Q: What does PET-OMat-S (machine-learned potential) give for Hf3CN2 [No. 63]?
A: The Hill shear modulus is 161.9 GPa, the VRH-averaged elastic modulus E is 399.3 GPa, the largest normal-mode wavenumber at the simulation cell's Brillouin-zone center is 597.0 cm-1, the E − E(I4/mmm ordering) is -2.285 meV/atom, the VRH Poisson's ratio is 0.233 and the polycrystalline P-wave velocity is 5.912 km s⁻¹.

Q: What does MACE-MPA-0 (machine-learned potential) give for Sc2BiO4I [P4/mmm]?
A: The Hill shear modulus is 28.46 GPa, the VRH-averaged elastic modulus E is 76.75 GPa, the C11 is 148.2 GPa, the C12 is 75.19 GPa, the C13 is 41.39 GPa and the C33 is 150.3 GPa.

Q: What does DFT-PBE give for wurtzite GaP [P63mc]?
A: The Hill shear modulus is 50.54 GPa, the VRH-averaged elastic modulus E is 124.0 GPa, the C11 is 149.3 GPa, the C12 is 45.85 GPa and the C13 is 29.46 GPa.
In the lab, GaP (F-43m) shows a shear modulus of 55.3 GPa (isotropic average of measured elastic constants) and a Young's modulus of 142 GPa.

Q: What does PBE+rVV10L give for ordered InP0.5As0.5 [No. 115] (remark: doubtful)?
A: The Hill shear modulus is 23.61 GPa, the VRH-averaged elastic modulus E is 62.11 GPa, the C11 is 90.00 GPa, the C12 is 35.20 GPa, the C13 is 44.18 GPa and the C33 is 77.04 GPa.

Q: What does GFN1-xTB (tight binding) give for ordered Si0.1Ge0.9 [No. 44]?
A: The Hill shear modulus is 34.93 GPa, the VRH-averaged elastic modulus E is 89.71 GPa, the VRH Poisson's ratio is 0.284, the hardness (Vickers, empirical estimate) is 5.274 GPa, the polycrystalline P-wave velocity is 4.968 km s⁻¹ and the transverse elastic wave velocity in the polycrystal is 2.728 km s⁻¹.

Q: What does SevenNet-0 (machine-learned potential) give for B3Al5N8 [No. 6]?
A: The Hill shear modulus is 105.6 GPa, the VRH-averaged elastic modulus E is 276.1 GPa, the VRH Poisson's ratio is 0.307, the hardness (Vickers, empirical estimate) is 15.95 GPa, the polycrystalline P-wave velocity is 10.74 km s⁻¹ and the transverse elastic wave velocity in the polycrystal is 5.665 km s⁻¹.

Task: estimate the PET-OMAD-S+D3(BJ) (machine-learned potential) result for silver indium chloride (AgInCl4) [No. 12].
Answer: Hill shear modulus 10.63 GPa, VRH-averaged elastic modulus E 27.68 GPa and VRH Poisson's ratio 0.301

Task: estimate the DFT (LDA) result for Mo2SeTe3 [P-3m1] (P-3m1 order with 20% unlike pairs).
Answer: Hill shear modulus 33.77 GPa, VRH-averaged elastic modulus E 81.57 GPa, C11 149.6 GPa, C12 37.84 GPa, C13 14.09 GPa and C33 51.24 GPa